Simulation summary

Formula & Symmetry & System & Functional & Remark & Result & experiment \\
\hline
Mo2Se3Te & No. 2 & - & r2SCAN+D3(BJ) & - & cell parameter a 6.627 Å; lattice parameter b 6.937 Å; c lattice constant 7.403 Å; D_calc 6.884 g/cm3; mean nearest-neighbour distance 2.561 Å; average distance from Te to its 3 nearest neighbors 2.794 Å & - \\
CoNiCu2 & No. 156 & Ga_Ni (next to 3 Co, 3 Cu and 6 Ni), x_Ga = 12.5% & r²SCAN & - & cell parameter a 2.494 Å; c lattice constant 16.47 Å; average distance from the dopant site to its 12 nearest neighbors 2.515 Å; ΔV/V (per-atom volumes) 0.808 % & - \\
Ti3VO8 & No. 71 & - & r²SCAN & - & cell parameter a 5.908 Å; lattice parameter b 6.435 Å; c lattice constant 6.468 Å; D_calc 4.356 g/cm3; mean nearest-neighbour distance 1.932 Å; shortest interatomic distance d_min 1.913 Å & - \\
Pt7Cu & No. 225 & Pd_Pt (next to 12 Pt), 1 of 28 replaced & r²SCAN & - & cell parameter a 7.802 Å; average distance from the dopant site to its 12 nearest neighbors 2.756 Å; ΔV/V (per-atom volumes) -0.122 % & - \\
Ba2SiTe4 & No. 11 & - & r²SCAN & - & cell parameter a 7.605 Å; lattice parameter b 7.677 Å; c lattice constant 9.672 Å; D_calc 5.044 g/cm3; mean nearest-neighbour distance 2.793 Å; conventional-cell β 108.5 ° & density 5.22 g/cm³ (monoclinic) \\
BaCuSi2P3 & No. 11 & Ag_Cu, 1 of 6 replaced & r²SCAN & - & cell parameter a 4.582 Å; lattice parameter b 10.24 Å; c lattice constant 6.972 Å; average distance from the dopant site to its 3 nearest neighbors 2.498 Å; ΔV/V (per-atom volumes) 1.013 % & - \\
YCuO3 & No. 57 & Zn_Cu, 1 of 8 replaced & HSE & - & cell parameter a 3.750 Å; lattice parameter b 12.23 Å; c lattice constant 5.272 Å; average distance from the dopant site to its 4 nearest neighbors 1.903 Å; ΔV/V (per-atom volumes) 0.500 % & - \\
FeCo2S4 & No. 141 & - & r²SCAN & - & cell parameter a 6.553 Å; c lattice constant 9.276 Å & - \\
Zr3Pt3ZnAl2 & - & (010) surface slab, ~12 Å thick ({10-10} of the parent hexagonal lattice) & GGA-PBEsol & - & cell parameter a 3.583 Å; lattice parameter b 7.130 Å; mean nearest-neighbour distance 2.635 Å; out-of-plane distance between the outermost atoms 10.51 Å & - \\
Pt2Ge & No. 157 & Nb_Pt (11-fold site), 1 of 18 replaced & GGA-PBEsol & - & cell parameter a 6.649 Å; c lattice constant 3.652 Å; average distance from the dopant site to its 11 nearest neighbors 2.921 Å; ΔV/V (per-atom volumes) 1.146 % & - \\
BiNiF6 & No. 148 & Mn_Ni, 1 of 4 replaced & r²SCAN & - & cell parameter a 5.245 Å; c lattice constant 14.49 Å; average distance from the dopant site to its 6 nearest neighbors 1.812 Å; ΔV/V (per-atom volumes) -0.649 % & - \\
Mg2Cd3Zn3S8 & No. 6 & Be_Mg (site 2 of 2), 1 of 4 replaced & r²SCAN & - & cell parameter a 6.421 Å; lattice parameter b 3.935 Å; c lattice constant 13.83 Å; average distance from the dopant site to its 4 nearest neighbors 2.189 Å; ΔV/V (per-atom volumes) -2.661 % & - \\
Ta2O5 & No. 59 & Si_O (site 1 of 3), x_Si = 5% & r²SCAN & - & cell parameter a 3.804 Å; lattice parameter b 13.39 Å; c lattice constant 3.902 Å; average distance from the dopant site to its 2 nearest neighbors 2.052 Å; ΔV/V (per-atom volumes) 2.751 % & - \\
CoAgAl2 & P-3m1 & Hg substituting for Al, 1 in 18 & GGA-PBEsol & - & cell parameter a 2.830 Å; c lattice constant 8.182 Å; average distance from the dopant site to its 3 nearest neighbors 2.615 Å; ΔV/V (per-atom volumes) 1.200 % & - \\
TiSn4S2Se8 & No. 156 & - & r2SCAN+D3(BJ) & - & cell parameter a 3.743 Å; c lattice constant 30.67 Å & - \\
V3Ga2 & No. 127 & - & r²SCAN & - & cell parameter a 6.545 Å; c lattice constant 3.262 Å; D_calc 6.947 g/cm3; mean nearest-neighbour distance 2.456 Å; shortest interatomic distance d_min 2.412 Å & - \\
1T'-TaTe2 & - & Sb_Te (site 3 of 3), 1 of 18 replaced & r2SCAN+D3(BJ) & - & cell parameter a 14.74 Å; lattice parameter b 3.644 Å; c lattice constant 9.425 Å; average distance from the dopant site to its 3 nearest neighbors 2.794 Å; ΔV/V (per-atom volumes) -0.933 % & - \\
WAlO4 & No. 12 & As_Al, 1 of 8 replaced & r²SCAN & doubtful: the cells may differ in a second way, such as a distortion that only some of them made, so their differences needn't come from the stated change & cell parameter a 9.206 Å; lattice parameter b 5.739 Å; c lattice constant 4.601 Å; average distance from the dopant site to its 6 nearest neighbors 2.076 Å; ΔV/V (per-atom volumes) 2.242 % & - \\
Ba3Sc2ZrO9 & P-3m1 & - & r²SCAN & - & cell parameter a 5.921 Å; c lattice constant 7.265 Å & - \\
CaIn2 & P63/mmc & Ag substituting for In, 8.33% Ag & r²SCAN & - & cell parameter a 4.888 Å; c lattice constant 7.782 Å; average distance from the dopant site to its 10 nearest neighbors 3.195 Å; ΔV/V (per-atom volumes) -1.005 % & - \\
K3NaFe2O8 & No. 164 & Rh_Fe, 1 of 6 replaced & r²SCAN & - & cell parameter a 5.790 Å; c lattice constant 7.516 Å; average distance from the dopant site to its 4 nearest neighbors 1.779 Å; ΔV/V (per-atom volumes) 1.122 % & - \\
SrMg2PtSi & No. 107 & - & r²SCAN & - & cell parameter a 4.460 Å; c lattice constant 11.14 Å & - \\
HfSn3S2Se6 & No. 6 & - & r2SCAN+D3(BJ) & - & cell parameter a 6.547 Å; lattice parameter b 3.767 Å; c lattice constant 12.38 Å & - \\
RbAcIn2Br6 & No. 146 & Tl_In (site 1 of 2), 1 of 6 replaced & r²SCAN & - & cell parameter a 8.420 Å; c lattice constant 20.88 Å; average distance from the dopant site to its 6 nearest neighbors 3.343 Å; ΔV/V (per-atom volumes) 0.031 % & - \\
BiInS3 & No. 8 & - & rVV10 & - & cell parameter a 6.889 Å; lattice parameter b 3.981 Å; c lattice constant 9.380 Å; D_calc 5.593 g/cm3; mean nearest-neighbour distance 2.707 Å; average distance from S to its 3 nearest neighbors 2.737 Å & - \\
Sn3Ge3Si10 & Cm & In substituting for Ge (site 1 of 3), 1 in 6 & r²SCAN & - & cell parameter a 15.10 Å; lattice parameter b 3.975 Å; c lattice constant 14.00 Å; average distance from the dopant site to its 4 nearest neighbors 2.638 Å; ΔV/V (per-atom volumes) 1.253 % & - \\
Mg2Zn4S5Te & No. 143 & In_Mg (4-fold site), 1 of 6 replaced & r²SCAN & - & cell parameter a 6.903 Å; c lattice constant 6.495 Å; average distance from the dopant site to its 4 nearest neighbors 2.657 Å; ΔV/V (per-atom volumes) 1.699 % & - \\
Zn2TiO4 & P4322 & Se substituting for Zn (6-fold site), 1 in 8 & r²SCAN & - & cell parameter a 6.060 Å; c lattice constant 8.512 Å; average distance from the dopant site to its 6 nearest neighbors 2.350 Å; ΔV/V (per-atom volumes) 3.579 % & - \\
PbSe2 & I4/mcm & - & GGA-PBEsol & - & cell parameter a 6.373 Å; c lattice constant 7.738 Å & a = 6.427, c = 7.703 Å (powder X-ray diffraction) \\
SiTe & No. 36 & Ga_Si, 1 of 24 replaced & r2SCAN+D3(BJ) & - & cell parameter a 3.849 Å; lattice parameter b 14.85 Å; c lattice constant 4.052 Å; average distance from the dopant site to its 4 nearest neighbors 2.512 Å; ΔV/V (per-atom volumes) 1.114 % & - \\
Ta2Co3Al3 & No. 115 & - & GGA-PBEsol & - & cell parameter a 3.728 Å; c lattice constant 7.741 Å & - \\
Ag3Cd2BiO6 & C2/m & S substituting for O (site 2 of 2), 1 in 18 & r²SCAN & - & cell parameter a 5.861 Å; lattice parameter b 10.24 Å; c lattice constant 6.817 Å; average distance from the dopant site to its 4 nearest neighbors 2.488 Å; ΔV/V (per-atom volumes) 2.092 % & - \\